DFT results

r2SCAN+U gives NiMgSi2O6 (C2/c) a max. atomic moment of 1.72 μ_B, a net magnetization of 0.00 T and an E(lowest non-FM order) − E(FM) of -2 meV per magnetic atom.
r2SCAN gives CoTm6Te2 (P-62m) (remark: 4f moments left out; the magnetic order is undecided) a max. atomic moment of 0.94 μ_B, a net magnetization of 0.08 T, a modulus of the electron spin polarization P(EF) of 15 % and an E(lowest non-FM order) − E(FM) of -2 meV per magnetic atom.
r2SCAN predicts that Ni2CoTi (Amm2) has a max. atomic moment of 1.23 μ_B, a net magnetization of 0.23 T, a modulus of the electron spin polarization P(EF) of 74 % and an E(lowest non-FM order) − E(FM) of 24 meV per magnetic atom.
r2SCANh gives MnZrO3 (R3c) a max. atomic moment of 4.15 μ_B, a net magnetization of 0.00 T and an E(lowest non-FM order) − E(FM) of -34 meV per magnetic atom.
r2SCAN gives RuRbF6 (R-3m) a max. atomic moment of 1.63 μ_B, a net magnetization of 0.00 T and an E(lowest non-FM order) − E(FM) of -2 meV per magnetic atom.
r2SCAN gives Co4Ti3Mg (Im-3m) a max. atomic moment of 1.17 μ_B, a net magnetization of 0.22 T, a modulus of the electron spin polarization P(EF) of 78 % and an E(lowest non-FM order) − E(FM) of 42 meV per magnetic atom.
r2SCAN gives Ca4Tl3O9 (C2/m) a max. atomic moment of 0.15 μ_B, a net magnetization of 0.05 T, a modulus of the electron spin polarization P(EF) of 92 % and an E(lowest non-FM order) − E(FM) of 7 meV per magnetic atom.
r2SCAN+rVV10 gives La2Sb (I4/mmm) (remark: the magnetic order is undecided) a max. atomic moment of 0.20 μ_B, a net magnetization of 0.10 T, a modulus of the electron spin polarization P(EF) of 12 % and an E(lowest non-FM order) − E(FM) of 3 meV per magnetic atom.
r2SCAN gives HgCa3 (Pnma) (remark: the magnetic order is undecided) a max. atomic moment of 0.11 μ_B, a net magnetization of 0.00 T and a modulus of the electron spin polarization P(EF) of 52 %.
r2SCAN gives Mn3NbTi3 (P-6m2) a max. atomic moment of 2.77 μ_B, a net magnetization of 0.16 T, a modulus of the electron spin polarization P(EF) of 3 % and an E(lowest non-FM order) − E(FM) of -174 meV per magnetic atom.
r2SCAN+U predicts that V2Ti3O9 (C2/c) has a max. atomic moment of 1.42 μ_B, a net magnetization of 0.00 T and an E(lowest non-FM order) − E(FM) of -6 meV per magnetic atom.
r2SCAN predicts that Ce2FeRu3 (R-3m) has a max. atomic moment of 2.82 μ_B, a net magnetization of 0.00 T, a modulus of the electron spin polarization P(EF) of 0.00 % and an E(lowest non-FM order) − E(FM) of -30 meV per magnetic atom.
r2SCAN predicts that ScGdGe (I4/mmm) has a max. atomic moment of 7.32 μ_B, a net magnetization of 1.32 T, a modulus of the electron spin polarization P(EF) of 62 % and an E(lowest non-FM order) − E(FM) of 60 meV per magnetic atom. Experiment gives it a net moment of 2.37 μB/atom (from the magnetisation at 70 kOe).
r2SCAN gives Hf2CoN2 (I4/mmm) a max. atomic moment of 1.02 μ_B, a net magnetization of 0.16 T, a modulus of the electron spin polarization P(EF) of 80 % and an E(lowest non-FM order) − E(FM) of 18 meV per magnetic atom.
r2SCAN+rVV10 gives Zn2Cr5P6O24 (P-1) a max. atomic moment of 3.08 μ_B, a net magnetization of 0.00 T and an E(lowest non-FM order) − E(FM) of -12 meV per magnetic atom.
r2SCAN predicts that MnCuKSe3 (P21/m) (remark: the magnetic order is undecided) has a max. atomic moment of 3.57 μ_B, a net magnetization of 0.26 T, a modulus of the electron spin polarization P(EF) of 73 % and an E(lowest non-FM order) − E(FM) of 4 meV per magnetic atom.